rigid-ion Morse (force field) predicts that TiSi2O6 [C2, No. 5] has a volume of 14.4 Å³/atom.
r2SCAN gives MoNbS4 [Cmmm] a volume of 19.4 Å³/atom.
LDA predicts that hexagonal WC [P-6m2] has a volume of 10.1 Å³/atom. When it is measured, the volume is 10.38 Å³/atom (diffraction).
MACE-MPA-0 (machine-learned potential) predicts that AgCrSSe [R3m] (at 1.5 GPa) has a volume of 19.8 Å³/atom.
GFN1-xTB (tight binding) predicts that Pb4SnSe5 [R-3m] (+1% biaxial strain in the (0001) plane) has a volume of 25.3 Å³/atom.
rVV10 predicts that SbNiSe3 [C2/m, No. 12] (4.5 GPa) has a volume of 21.9 Å³/atom.
revPBE gives B1 ZnSe a volume of 19.8 Å³/atom. As measured, ZnSe (F-43m) has a volume of 22.76 Å³/atom (diffraction).
PBEsol gives VLiF4 [I41md, No. 109] a volume of 10.7 Å³/atom.
PBE predicts that Co2Si-type Ni2Ge (ε_biax = -1% in the (100) plane) has a volume of 11.9 Å³/atom.
PET-MAD-S 1.6 (machine-learned potential) predicts that TlCdAg2 [Pmm2, No. 25] (uniaxial strain ∥ [100]: -1%) has a volume of 20.5 Å³/atom.
MEAM (force field) predicts that Co7Mn [P4/mmm, No. 123] (ε_biax = -1.2% in the (001) plane) has a volume of 11.0 Å³/atom.
PBEsol predicts that Al3Ga4N4Sb3 [Cm, No. 8] has a volume of 16.4 Å³/atom.
GFN1-xTB (tight binding) gives W3ZrS3Se5 [P3m1] a volume of 19.2 Å³/atom.
GFN1-xTB (tight binding) predicts that SnSi7 [R3m, No. 160] has a volume of 23.0 Å³/atom.
r2SCAN gives SnInLa4Ge4 [P4/m, No. 83] a volume of 26.6 Å³/atom.
PBEsol gives NiCoFe2 [P2/m, No. 10] a volume of 10.9 Å³/atom.
PBEsol predicts that Co2PtAl [Pmmm] (-0.8% biaxial strain in the (100) plane) has a volume of 12.1 Å³/atom.
PBEsol gives Al3GaO6 [Cm, No. 8] a volume of 9.7 Å³/atom.
r²SCAN+D3(BJ) predicts that PbSiAs2 [R3m, No. 160] has a volume of 28.9 Å³/atom.
PBE predicts that Cr12AsP6 [P-6, No. 174] has a volume of 12.2 Å³/atom.
PBE predicts that HfSiC2 [P3m1, No. 156] has a volume of 13.3 Å³/atom.
PBE predicts that WTaTe8 [P422, No. 89] (uniaxial strain ∥ [001]: -1%) has a volume of 29.9 Å³/atom.
PET-OMat-S (machine-learned potential) gives Ni3Lu2Si5 [Ibam, No. 72] a volume of 14.6 Å³/atom.
PBEsol gives In2PAs [Pm] a volume of 26.6 Å³/atom.
PBEsol predicts that Ti2Zr2HfN5 [R3m, No. 160] has a volume of 10.7 Å³/atom.
SevenNet-0 (machine-learned potential) predicts that Li5In3O4 [C2/m, No. 12] has a volume of 15.3 Å³/atom.
MACE-MPA-0 (machine-learned potential) predicts that AlGa3P3As [Cm, No. 8] (ε_biax = +1.5% in the (010) plane) has a volume of 21.9 Å³/atom.
r²SCAN+rVV10 predicts that PtZrS2Se2 [P-3m1, No. 164] has a volume of 22.5 Å³/atom.
PBEsol gives TaTiGe2Si2 [C2, No. 5] a volume of 14.9 Å³/atom.
PBE gives NaBiTi2O6 [C2/m] a volume of 15.8 Å³/atom.
PET-MAD-S 1.6 (machine-learned potential) gives Ag4Zn3Sc [Im-3m, No. 229] a volume of 16.8 Å³/atom.
GFN1-xTB (tight binding) predicts that SnSi3Ge4 [Pmm2, No. 25] (ε_biax = -1% in the (001) plane) has a volume of 23.9 Å³/atom.